DFT results

Formula & Space group & Case & experiment & Functional & Remark & Result \\
\hline
HfZrCN & #160 & - & - & DFT (LDA) & doubtful: it includes the strain energy of another functional's geometry & E_form -1.6 eV/atom \\
D019 V3Sn & #194 & - & volume = 15.99 Å³/atom (diffraction) & DFT (LDA) & - & average volume per atom 15 Å^3/atom \\
Sc2BiAlO6 & #146 & uniaxial strain ∥ [0001]: -2% & - & WC & - & calculated energy band gap 2.4 eV \\
Ga2AlPAs2 & #6 & (001)-plane biaxial strain: -1% & - & GFN1-xTB (tight binding) & - & average volume per atom 22 Å^3/atom \\
CaCdC2O6 & #148 & - & - & DFT-PBE & - & mass density 3.654 g cm⁻³; avg. NN distance r_NN 1.512 Å; lattice parameter a 5.037 Å; c lattice constant 16.91 Å; mean bond length between the Ca site and its 6 nearest neighbours 2.379 Å \\
Ga2AlInAsSb3 & Cm & - & - & r²SCAN+SOC & doubtful: it includes the strain energy of another functional's geometry & E_form -0.3 eV/atom \\
ScGe2SbTe5 & P3m1 & - & - & DFT (r2SCAN) & doubtful: it includes the strain energy of another functional's geometry & E_form -0.4 eV/atom \\
Mo2SSe2Te & #156 & - & - & DFT (LDA) & - & average volume per atom 20 Å^3/atom \\